Zr3TiO8 (space group Pmm2, no. 25) | SevenNet-0 (machine-learned potential) | cell volume per atom 11.4 Å3/atom
Pb6S5Se (space group C2/m, no. 12), at 4 GPa | DFT (PBEsol) | longest Se bond length in the first coordination shell 2.965 Å | volume strain ε_V -5.774 %
InAlCO (space group P63mc, no. 186) | DFT (PBEsol) | isotropic shear modulus μ (Hill approximation) 88.85 GPa | E_Hill 226.0 GPa | C11 296.2 GPa | C12 94.47 GPa | C13 88.20 GPa
ZrSi (space group Cmmm, no. 65) | DFT (PBEsol) | density of states N(E) averaged over approximately E_F ± 0.2 eV 0.470 states/eV per atom
rock-salt GeSe (space group Fm-3m) | r2SCAN+SOC (remark: doubtful: the gap is so narrow that the bands may be crossed or inverted) | calculated minimum vertical band gap 0.026 eV [observed: GeSe (orthorhombic layered, Pnma): smallest direct gap = 1.21 eV (300 K, photoreflectance)]
NbMoS3Se (space group P3m1, no. 156), at 1 GPa | r2SCAN+D3(BJ) | volume strain ε_V -2.078 %
ScAuGe (space group P63mc, no. 186), at 15 GPa | DFT (r2SCAN) | cell volume per atom 16.8 Å3/atom [observed: ScAuGe (P63mc) at ambient pressure: volume = 18.34 Å³/atom (diffraction)]
HfC (space group P-6m2) | PET-OMat-S (machine-learned potential) | enthalpy of formation -0.22 eV per atom [observed: HfC (B1, Fm-3m): formation enthalpy = -1.193 eV/atom (298 K)]